Simulation summary

formula & symmetry & system & method & remark & result & experiment \\
\hline
Y$_{2}$ScInN$_{4}$ & C2/m, #12 & +1% biaxial strain in the (100) plane & DFT-PBE & - & mean atomic volume 14 Å³ per atom & - \\
cubic ReO$_{3}$ & - & - & rSCAN & - & electronic density of states near the Fermi level (within about 0.4 eV) 0.223 states/eV per atom & - \\
C & - & two-dimensional (2D) nanosheet, +1% uniaxial strain in its plane, at right angles to a shortest lattice vector, other dimensions held & hybrid DFT (HSE06) & doubtful & work function Φ 4.3 eV & - \\
pyrite-type IrO$_{2}$ & - & +2% biaxial strain in the (111) plane & PW91 & doubtful & electronic density of states near the Fermi level (within about 0.4 eV) 0.641 states/eV per atom & - \\
NaLaHf$_{2}$Te$_{6}$ & Amm2, #38 & - & RPBE & doubtful: it includes the strain energy of another functional's geometry & formation energy from the elements -0.8 eV per atom & - \\
cubic GeS & Fm$\bar{3}$m, #225 & at 15 GPa & DFT-PBEsol & - & lattice constant a 5.070 Å; density ρ 5.336 g/cm^3; mean nearest-neighbour distance 2.535 Å; minimum distance from Ge to its nearest neighbors 2.535 Å; maximum first-shell bond length around germanium 2.535 Å; relative change in volume ΔV/V$_{0}$ -14.25 % & GeS (amorphous) at ambient pressure: density = 3.31 g/cm³ \\
Ga$_{2}$SbAs & Pmn2$_{1}$, #31 & - & r2SCAN+rVV10 & - & mean atomic volume 25 Å³ per atom & - \\
VCr$_{3}$Si$_{4}$ & R3, #146 & - & DFT-PBEsol & - & mean atomic volume 12 Å³ per atom & - \\
LiMnBi$_{2}$ & P4/nmm, #129 & - & DFT-PBE & not the ground state & net magnetization 0.9 μB per atom & - \\
Ta$_{2}$W$_{2}$MoN$_{5}$ & C2, #5 & at 8 GPa & DFT-PBEsol & - & maximum first-shell bond length around nitrogen 2.203 Å; relative change in volume ΔV/V$_{0}$ -1.988 % & - \\
Cd3SSeTe & P3m1 & - & Stillinger-Weber (force field) & - & elastic constant C$_{44}$ 26.49 GPa; ν$_{VRH}$ 0.268; longitudinal wave speed c$_{L}$ in a polycrystal 3.947 km s⁻¹; speed of sound (shear waves, polycrystal) 2.223 km s⁻¹; elastic Debye temperature θ$_{D}$ 240.7 K & - \\
Ti2I3Br3 & Pm & - & PBE+D3(BJ) & - & mean atomic volume 31 Å³ per atom & - \\
ScInN2 & Pmm2 & +1.5% biaxial strain in the (001) plane, other dimensions held & DFT-PBEsol & - & CBM effective mass 0.18 m0 & - \\
P2O3 & P-3m1 & at 3 GPa & RPBE & - & electronic density of states near the Fermi level (within about 0.2 eV) 0.128 states/eV per atom & - \\
Ga$_{2}$CO & P3m1, #156 & - & DFT (LDA) & - & mean atomic volume 12 Å³ per atom & - \\
half-Heusler ScNiBi & - & - & DFT (r2SCAN) & - & lowest zone-center optical phonon frequency (negative if imaginary) 177.3 cm⁻¹ & - \\
berthierite (FeSb$_{2}$S$_{4}$) & - & at 8 GPa & DFT-PBEsol & - & mean atomic volume 17 Å³ per atom & FeSb2S4 (Pnma) at ambient pressure: volume = 21.77 Å³/atom (diffraction) \\
PbTi$_{2}$SnO$_{6}$ & P4/mmm, #123 & at 6 GPa & DFT-PBE & - & lattice constant a 3.916 Å; c 7.830 Å; density ρ 7.160 g/cm^3; mean nearest-neighbour distance 2.116 Å; minimum distance from Sn to its nearest neighbors 2.755 Å; maximum first-shell bond length around tin 2.769 Å & - \\
MgSc$_{4}$P$_{4}$O & P$\bar{4}$3m, #215 & - & MACE-MPA-0 (machine-learned potential) & - & formation energy from the elements -1.2 eV per atom & - \\
rock-salt HfC & Fm-3m & - & DFT-PBEsol & - & lattice constant a 4.605 Å; density ρ 12.96 g/cm^3; mean nearest-neighbour distance 2.303 Å & a = 4.64 Å (powder, X-ray diffraction), density = 12.5 g/cm³ \\
TaWSe$_{2}$Te$_{2}$ & P3m1, #156 & - & r2SCAN+D3(BJ) & - & electronic density of states near the Fermi level (within about 0.2 eV) 0.472 states/eV per atom & - \\
GeBi$_{2}$Sb$_{2}$Te$_{7}$ & P3m1, #156 & -1.5% biaxial strain in the (0001) plane & rev-vdW-DF2 & - & strain perpendicular to the (0001) plane 1.656 % & - \\
Ni$_{2}$OSBr$_{2}$ & Pmm2, #25 & at 4.5 GPa & r2SCAN+rVV10 & - & net magnetization 0.3 μB per atom & - \\
Ti$_{2}$W$_{2}$AlC$_{3}$ & P3m1, #156 & +0.5% biaxial strain in the (0001) plane & PET-OMat-S (machine-learned potential) & - & ΔE vs. the undeformed cell 0.810 meV atom⁻¹; mean in-plane normal stress in the tension-positive convention 2.128 GPa & - \\
BaCdPF & P4/nmm, #129 & - & DFT-PBE & - & lowest zone-center optical phonon frequency (negative if imaginary) 51.52 cm⁻¹ & - \\
stannite Cu$_{2}$MnSnS$_{4}$ & - & +3% biaxial strain in the (110) plane & DFT-PBEsol & - & net magnetization 0.6 μB per atom & unstrained Cu2MnSnS4 (I-42m): saturation moment per atom = 0.5875 μB (in a saturating field, 1.4 K, vibrating-sample magnetometry) \\
Na3Li3Sb2 & P3m1 & - & DFT-PBE & - & hole eff. mass (directional harmonic avg.) 0.326 m0; Voigt–Reuss–Hill shear modulus 10.70 GPa; Young's modulus E in the Hill approximation 27.61 GPa; elastic constant C$_{11}$ 40.12 GPa; elastic constant C$_{12}$ 22.51 GPa & - \\
CsRbPtI$_{6}$ & F$\bar{4}$3m, #216 & - & DFT-PBE & - & formation energy from the elements -0.9 eV per atom & - \\
TiMo$_{3}$Fe$_{8}$ & P3m1, #156 & -1.5% uniaxial strain along [0001], other dimensions held & EAM (force field) & - & ΔE vs. the undeformed cell 3.002 meV atom⁻¹; uniaxial stress (tension positive) -4.896 GPa & - \\
BeBrCl & Ima2, #46 & +2% uniaxial strain along [001] & GLLB-SC & - & CBM effective mass 0.52 m0 & - \\
ScHf$_{2}$TaO$_{8}$ & I$\bar{4}$, #82 & - & DFT-PBE & - & CBM effective mass 1.76 m0 & - \\
Cs$_{2}$AgBiBr$_{6}$ double perovskite & - & - & DFT-PBE & - & CBM effective mass 0.28 m0 & - \\